DFT results

When the NbO4Ti (100) surface [P-42_1m] (9.4 Å film) is calculated with DFT (PBE) (remark: doubtful: the gap is so narrow that the bands may be crossed or inverted), the theoretical E_gap is 0.10 eV.
We ran HSE06@PBE on HgPbTe2 [R3m] and found that its theoretical E_gap is 0.89 eV.
We ran LDA (VWN) on CoSiTi [P-62m] and found that its theoretical E_gap is 0.00 eV.
We ran rev-vdW-DF2 on a sheet of ZrMoTeO8 [P3m1] (2 layers) and found that its theoretical E_gap is 3.15 eV.
Measurements on WSi2 (hexagonal, P6222) find a band gap of 0.4 eV (film, resistivity vs temperature). When the (001) surface of tetragonal WSi2 [I4/mmm] (15.6 Å film) is calculated with AM05, the theoretical E_gap is 0.00 eV.
In the lab, bulk CdO3Sn (Pnma) shows an optical gap of 3.0 eV (at an unstated temperature). We ran HSE06@PBE on the CdO3Sn (100) surface [C2/m] (17.4 Å film) and found that its theoretical E_gap is 2.07 eV.
We ran r2SCAN+rVV10 on a 2D sheet of GeSb2Se2Te2 [R3m] (1 layer) and found that its theoretical E_gap is 0.35 eV.
When the ordered Ge0.5Si0.5O2 (010) surface [P2_1/c] (8.7 Å film) is calculated with DFT (PBE), the theoretical E_gap is 2.80 eV.